Calculated properties

Ni4Os3 (#139) was studied in r2SCAN (remark: the magnetic order is undecided), where its magnetic moment per atom equals 0.00 Bohr magnetons per atom.
iron orthosilicate olivine (ion: H, by: interstitial, directions: 1) was studied in a learned potential (on structures that it relaxed and DFT didn't), where its MLFF-predicted migration energy E_m of H_i along the easiest route equals 0.243 eV.
Within r2SCAN, Sr3Pd4P4 (Immm) is found to have a formation energy from the elements of -1.01 eV atom⁻¹.
antimony oxysulfide (Sb2OS2) (#129) was studied in HSE06, where its calculated band gap E_g equals 0.46 eV.
Within HSE06, Bi3AlO6 (#36) is found to have a formation energy from the elements of -1.54 eV atom⁻¹.
AgSi2P3 (#9) was studied in r2SCAN+rVV10, where its bulk modulus B_0 equals 96 GPa.
Within RPBE, Cu8Ag (#139) (remark: −0.34 eV on another face) is found to have a RPBE ΔΔE_ads (H − OH) of -0.10 eV.
An Al interstitial in CdIn4As4Se (#160) was studied in a hydrogen-like model (on r2SCAN+rVV10's band mass) (remark: a hydrogen-like estimate), where its E_C − E_D equals 0.00 eV.
Within PBEsol, Sc2GaTe (Cmcm) is found to have an average volume per atom of 21.7 Å3/atom.
Within RPBE, the (10-1) surface of In5Sn2Bi5 (#12) is found to have a surface energy σ of 0.17 J/m².
TiVRe2 (#225) was studied in r2SCAN, where its crystallographic density D_x equals 13.66 g/cm3, its formation energy with respect to competing phases equals 11 meV/atom, its atomisation energy per atom equals 6.56 eV atom⁻¹ and its N(E_F) equals 0.50 per eV per atom.
Within r2SCAN, Nb15C8As (#8) is found to have an average volume per atom of 14.2 Å3/atom.
BiCo8O4(PO4)3F4 (#1) was studied in r2SCAN+U, where its average volume per atom equals 11.7 Å3/atom.
Within r2SCAN, Co7InN2 (Fm-3m) is found to have a crystallographic density D_x of 8.63 g/cm3, a formation energy with respect to competing phases of 84 meV/atom, an atomisation energy per atom of 4.44 eV atom⁻¹ and a N(E_F) of 0.63 per eV per atom.
The (10-1) surface of C6ON4 (P21/c) was studied in r2SCAN+rVV10, where its surface energy σ equals 0.18 J/m².
WC-type hafnium monosulfide was studied in r2SCAN, where its formation energy from the elements equals -1.69 eV atom⁻¹.
Y2HfN (#71) was studied in r2SCAN, where its γ (most stable face and termination, N-rich limit) equals 0.99 J/m² and its electron work function for the energetically most favorable surface orientation and termination in the nitrogen-rich limit equals 2.85 eV.
Within r2SCAN, the (111) surface of Cu16Zn8Ge7SiS32 (P-42m) (remark: may be polar) is found to have a surface energy σ of 0.59 J/m².
TaNiSi (Pnma) was studied in r2SCAN+rVV10, where its bulk modulus B_0 equals 243 GPa.
BaPd2In3 (#191) was studied in r2SCAN, where its shear modulus of elasticity equals 26 GPa and its E-modulus equals 70 GPa.
In the lab, Ni3Te2 (P21/m) shows a volume of 17.41 Å³/atom (diffraction). Within r2SCAN+rVV10, Ni3Te2 (P21/m) is found to have an average volume per atom of 17.0 Å3/atom.
LaAsS (#62) was studied in r2SCAN, where its bulk modulus B_0 equals 76 GPa.
Within r2SCAN, the dilute limit of Al doping in FeCo6 (#12) is found to have an Al solution energy E_sol of -0.84 eV, an Al solution enthalpy at saturation of 0.32 eV and a misfit volume of Al of 1.1 Å^3.
Within PBEsol, Sc2BiSe (#166) is found to have a magnetic moment per atom of 0.00 Bohr magnetons per atom.
Within r2SCAN, Th4PdAg (#97) is found to have a shear modulus of elasticity of 23 GPa and an E-modulus of 62 GPa.
The (110) surface of B2 LuRh was studied in r2SCAN, where its meta-GGA (r2SCAN) adsorption energy for *H equals -0.95 eV, its meta-GGA (r2SCAN) adsorption energy for *S equals -2.585 eV and its r²SCAN adsorption energy difference ΔE_H* − ΔE_S* equals 1.64 eV.
Within RPBE, BaCaSb3 (#52) is found to have a DFT-RPBE adsorption energy E_ads of N of 0.73 eV.
Ba2Mg3Si4 (#12) was studied in r2SCAN (remark: the magnetic order is undecided), where its highest magnetic moment on any atom equals 0.05 μB, its magnetic polarization J equals 0.03 T and its absolute spin polarisation at the Fermi level equals 32 %.
Sc2AsSe (#194) was studied in r2SCAN+rVV10, where its shear modulus of elasticity equals 61 GPa and its E-modulus equals 150 GPa.
AgTa2F12 (#2) was studied in r2SCAN+D4 (remark: the magnetic order is undecided), where its highest magnetic moment on any atom equals 0.62 μB, its magnetic polarization J equals 0.05 T and its energy by which FM order is favored over the best competing order equals 0.0 meV per magnetic atom.
The (0001) surface of Bi2Se (#164) was studied in r2SCAN+rVV10, where its surface energy σ equals 0.30 J/m².
Within HSE06, Y3BiO7 (Cmcm) is found to have a calculated band gap E_g of 2.88 eV.